{"compound": "ScIn2N3", "space_group": "Immm", "method": "RPA@r2SCAN", "energy of formation [eV per atom]": -0.6}
{"compound": "BaNa2HfSe3S", "space_group": "Cm", "method": "AM05", "mean electron mass [electron masses]": 0.98}
{"compound": "SnBi₂Se₂Te₂", "space_group": "R3m, #160", "system": "under biaxial strain of -1.6% in the (0001) plane", "method": "r2SCAN+rVV10", "energy relative to the unstrained cell [meV/atom]": 3.706, "mean in-plane stress, positive in tension [GPa]": -1.194}
{"compound": "MnCuSe2", "space_group": "P-4m2", "method": "r2SCAN+rVV10", "energy of formation [eV per atom]": -0.5}
{"compound": "Mn₃Co", "space_group": "Pm3̄m, #221", "method": "LAK", "remark": "doubtful", "mean Fermi velocity [10⁵ m/s]": 3.055}
{"compound": "Ca2CdSe3", "space_group": "Immm", "method": "DFT (LDA)", "shear modulus (Hill average) [GPa]": 15.04, "Young's modulus (Hill average) [GPa]": 41.09, "Poisson's ratio (Hill average)": 0.366, "longitudinal speed of sound in a polycrystal [km/s]": 3.892, "transverse speed of sound in a polycrystal [km/s]": 1.789}
{"compound": "LaPdAsF", "space_group": "P4/nmm, #129", "method": "r2SCAN+SOC", "remark": "doubtful: it includes the strain energy of another functional's geometry", "energy of formation [eV per atom]": -2.2}
{"compound": "MgZn4S4Se", "space_group": "R3m", "method": "DFT-r2SCAN", "static permittivity": 8}
{"compound": "SnB2ZrS3O3", "space_group": "P1", "method": "DFT-HSE06", "calculated band gap [eV]": 2.9}
{"compound": "Hf₂Sn", "space_group": "Cmmm, #65", "method": "DFT-r2SCAN", "lattice constant a [Å]": 4.473, "lattice constant b [Å]": 14.16, "lattice constant c [Å]": 4.074, "density [g/cm³]": 12.24, "mean distance to the nearest neighbour [Å]": 3.015, "shortest distance from Hf to its first shell of neighbours [Å]": 2.999}
{"compound": "Pb₃Hf₂SnO₉", "space_group": "P3m1, #156", "method": "MS0", "remark": "doubtful: it includes the strain energy of another functional's geometry", "energy of formation [eV per atom]": -2.3}
{"compound": "ordered BaZn₀.₅Cd₁.₅AlSi", "space_group": "C2, #5", "method": "DFT-HSE06", "volume [Å³ per atom]": 24}
{"compound": "CaInGeH", "space_group": "P3m1, #156", "method": "DFT-r2SCAN", "volume [Å³ per atom]": 20}
{"compound": "La6N2Se3S", "space_group": "C2", "method": "PET-OMat-S (machine-learned potential)", "lowest optical phonon at the zone centre (negative if imaginary) [cm⁻¹]": 29.38}
{"compound": "Cs₄RbCuO₂Te", "space_group": "P4/mmm, #123", "method": "DFT-PBEsol", "remark": "doubtful", "hole mass (harmonic mean over directions) [m_e]": 2.099}
{"compound": "Ba₂ZnSi", "space_group": "R3m, #160", "method": "DFT-PBEsol", "lowest optical phonon at the zone centre (negative if imaginary) [cm⁻¹]": 54.89, "resistivity from phonons at 300 K (in the basal plane) [μΩ cm]": 66.51, "resistivity from phonons at 300 K (along c) [μΩ cm]": 88.16, "electron-phonon coupling constant λ": 0.358, "electrons' mean free path at 300 K [nm]": 5.375}
{"compound": "4H-SiC", "space_group": "P63mc", "system": "-3.6% biaxial strain in the (0001) plane", "method": "DFT (LDA)", "volume [Å³ per atom]": 10, "observed": "unstrained SiC (24-layer polytype, R3m): volume 10.37 Å³/atom (diffraction)"}
{"compound": "CaZn₂Ge₂", "space_group": "C2/m, #12", "method": "DFT-r2SCAN", "volume [Å³ per atom]": 19, "observed": "CaZn2Ge2 (I4/mmm): volume 19.23 Å³/atom (diffraction)"}
{"compound": "Ag₂NaInI₄", "space_group": "P2/m, #10", "method": "DFT-PBEsol", "lowest optical phonon at the zone centre (negative if imaginary) [cm⁻¹]": 19.65, "mean electronic relative permittivity": 7.275, "long-wavelength refractive index (mean over directions)": 2.697}
{"compound": "IrN2", "space_group": "P21/c", "system": "-1.5% uniaxial strain along [100]", "method": "B3LYP+SOC", "volume [Å³ per atom]": 9}
{"compound": "KAuC₂", "space_group": "P4₂/mmc, #131", "method": "DFT-PBEsol", "static permittivity": 10}
{"compound": "CaAg₂Cu₄", "space_group": "I4/mmm, #139", "method": "DFT-r2SCAN", "energy of formation [eV per atom]": 0.0}
{"compound": "AgCu₂VSe₄", "space_group": "P4̄2m, #111", "method": "BLYP", "volume [Å³ per atom]": 28}
{"compound": "Ta₃MoGeP₃", "space_group": "Amm2, #38", "method": "DFT-PBEsol", "bulk modulus [GPa]": 206}